Calculated properties

- Fe3B (I-42m), +3% biaxial strain parallel to (001): PBEsol (001) out-of-plane strain -1.883 %
- Fe5Ge7 (I4mm): MACE-MPA-0 (machine-learned potential) (remark: without LO-TO splitting) maximum zone-center phonon frequency (no LO-TO splitting) 276 cm-1
- C10H24P2O4 (C2/m), under uniaxial strain of +1% in the [001] direction: RS-DDH computed electronic band gap 6.82 eV
- Ti6NiBi2 (P-62m): PBEsol (remark: without LO-TO splitting) maximum zone-center phonon frequency (no LO-TO splitting) 277 cm-1
- D019 WIr3: HSE06 (remark: doubtful) density of states within about 0.2 eV of the Fermi energy 0.361 states/eV per atom
- AgBGeSe4 (I-4): MACE-MPA-0+D3(BJ) (machine-learned potential) stiffness matrix element C44 22.74 GPa, Poisson's ratio (Voigt–Reuss–Hill average) 0.363, longitudinal acoustic velocity (polycrystalline average) 3.502 km/s, v_t (polycrystal) 1.626 km/s, θ_D from the mean sound velocity 192.6 K
- AuAg4 (I4/mmm): PBEsol stiffness matrix element C33 155.1 GPa, stiffness matrix element C44 50.73 GPa, Poisson's ratio (Voigt–Reuss–Hill average) 0.379, longitudinal acoustic velocity (polycrystalline average) 3.745 km/s, v_t (polycrystal) 1.653 km/s, θ_D from the mean sound velocity 217.3 K
- CdRhBr6 (R-3): PBEsol density of states within about 0.2 eV of the Fermi energy 0.715 states/eV per atom
- In2PbFeCl6 (R-3), under uniaxial strain of -2.4% in the [11-20] direction: PBEsol c lattice constant 16.90 angstrom, theoretical density 4.353 g/cm^3, average nearest-neighbour interatomic distance 2.591 angstrom, smallest first-neighbour distance of indium 3.068 angstrom, distance from In to its farthest first-shell neighbor 3.213 angstrom, mean strain normal to the load axis 1.118 %
- CrGaB2O6 (R-3), spins parallel: LDA largest single-site spin moment (m_max) 2.668 Bohr magnetons
- Hf6MnAsP (P-6), FM spin arrangement: HSE06 (remark: doubtful) total magnetic moment per atom 0.31 μB per atom
- Pt4Cd3Al (I4/mmm): r2SCAN volume 16.4 Å3/atom
- NaRuBiSbO6 (R3), +1.2% biaxial strain parallel to (0001): r2SCAN (0001) out-of-plane strain -1.389 %
- TaNb2Co8Al (R3m): SCAN (remark: doubtful: it includes the strain energy of another functional's geometry) E_form -0.16 eV per atom
- TaRhCoPt (Pmmm), uniaxially strained by +1% along [001], zero transverse strain: LDA density of states within about 0.2 eV of the Fermi energy 0.722 states/eV per atom, average Fermi velocity 2.911 10⁵ m/s, spin polarization near E_F -2.31 %, largest single-site spin moment (m_max) 0.295 Bohr magnetons, E_strained − E_unstrained 1.534 meV per atom, uniaxial stress σ (positive in tension) 4.524 GPa
- Cs2BaZn2Te4 (C2/m): SevenNet-0+D3(BJ) (machine-learned potential) bulk modulus 15 GPa
- Cu2CdGeTe4 (I-42m), +4.5% shear strain between [110] and [001]: CAM-B3LYP computed lowest direct band-gap energy E_dir 2.811 eV
- Zr3Se2 (I4/mmm), at 1.5 GPa: r2SCAN+D3(BJ) volume 21.0 Å3/atom
- ordered Ti4Mo0.5W0.5Rh3 (I4/mmm): PBEsol volume 14.7 Å3/atom
- Tl2PdSe2 (Immm): PET-OMAD-S (machine-learned potential) shear modulus (VRH average) 8.11 GPa, Young's modulus (Voigt–Reuss–Hill average) 22.57 GPa, Poisson's ratio (Voigt–Reuss–Hill average) 0.391, longitudinal acoustic velocity (polycrystalline average) 2.259 km/s, v_t (polycrystal) 0.956 km/s, θ_D from the mean sound velocity 109.8 K
- CuAu-ordered CuInS2: MGGAC m_h* (harmonic average over directions) 0.450 m0, median of the energy distribution of optical transitions 5.409 eV; vs experiment: CuInS2 (roquesite, I-42d): hole mass 1.3 m_e (Hall effect)
- CdMnTe2 (R3m): LDA (remark: not the ground state) volume 31.6 Å3/atom
- Sr3Mg2Sb4 (C2/m): LDA density of states within about 0.2 eV of the Fermi energy 0.182 states/eV per atom
- BaLi2GeS4 (I-42m): HSE06 computed electronic band gap 3.16 eV; vs experiment: band gap 3.66 eV (powder)
- ordered MoS0.25Se0.75Te (Cm), [010], [100] shear strain component = +3.6%: HSE06@PBE computed lowest direct band-gap energy E_dir 1.356 eV
- CuPt (Pmma): HSE06 density of states within about 0.4 eV of the Fermi energy 0.420 states/eV per atom
- Au5Sn (R32): PET-OMat-S (machine-learned potential) volume 18.9 Å3/atom; vs experiment: volume 17.88 Å³/atom (diffraction)
- TiPtCoCu (Pmmm): BLYP density of states within about 0.2 eV of the Fermi energy 0.247 states/eV per atom, average Fermi velocity 3.426 10⁵ m/s
- Re2VS4Te2 (P3m1): HSE06+D3(BJ) total magnetic moment per atom 0.22 μB per atom
- NbV2Si (Ama2): HSE06 volume 13.9 Å3/atom
- BaCu2P2 (P4/nmm): PBEsol volume 17.5 Å3/atom
- CdGeTeO6 (P312): r2SCAN average electron effective mass 0.28 m0